[rVV10] C6H12N4O8Ge [P-1] (remark: doubtful): lattice constant a = 6.980 Å
[r²SCAN] Ag8Cu [P-3m1]: lattice constant a = 2.889 Å, lattice parameter c = 20.81 Å, calculated density = 10.22 g/cm³, mean nearest-neighbour distance = 2.820 Å
[r²SCAN] UFe3B2 [P6/mmm]: lattice constant a = 5.071 Å, lattice parameter c = 2.807 Å, calculated density = 11.35 g/cm³, mean nearest-neighbour distance = 2.158 Å, shortest B–neighbor distance in the first coordination shell = 2.028 Å, longest B–neighbour distance in the first coordination sphere = 2.028 Å [experiment: a = 5.049, c = 3 Å (X-ray diffraction)]
[r²SCAN] CaNi2As2 [P4/nmm], (001) in-plane biaxial strain of -4.5%: lattice constant a = 3.936 Å, lattice parameter c = 10.00 Å, calculated density = 6.587 g/cm³, mean nearest-neighbour distance = 2.491 Å, shortest Ni–neighbor distance in the first coordination shell = 2.357 Å, longest Ni–neighbour distance in the first coordination sphere = 2.384 Å
[HSE06+D3] C4H3N3 [Pc], +1.5% uniaxial strain along [001]: lattice constant a = 5.648 Å, b-axis lattice constant = 3.797 Å, lattice parameter c = 10.30 Å, calculated density = 1.413 g/cm³, mean nearest-neighbour distance = 1.136 Å, shortest H–neighbor distance in the first coordination shell = 1.026 Å [experiment: C4H3N3 (Pc): a = 5.723, b = 3.696, c = 10.244 Å (158 K, on the paper's own axes)]
[r²SCAN] Fe3Co [Immm]: lattice constant a = 2.833 Å, b-axis lattice constant = 4.011 Å, lattice parameter c = 8.087 Å, calculated density = 8.183 g/cm³, mean nearest-neighbour distance = 2.444 Å
[r²SCAN] Sc2AsSe [Pmmn]: lattice constant a = 3.867 Å, b-axis lattice constant = 5.458 Å, lattice parameter c = 7.771 Å, calculated density = 4.936 g/cm³, mean nearest-neighbour distance = 2.685 Å
[HSE] Be2Mg5ZnS8 [C2]: lattice constant a = 7.712 Å, b-axis lattice constant = 10.71 Å, lattice parameter c = 7.715 Å, calculated density = 2.404 g/cm³, mean nearest-neighbour distance = 2.242 Å, ∠(a, c) of the conventional cell = 90.00 deg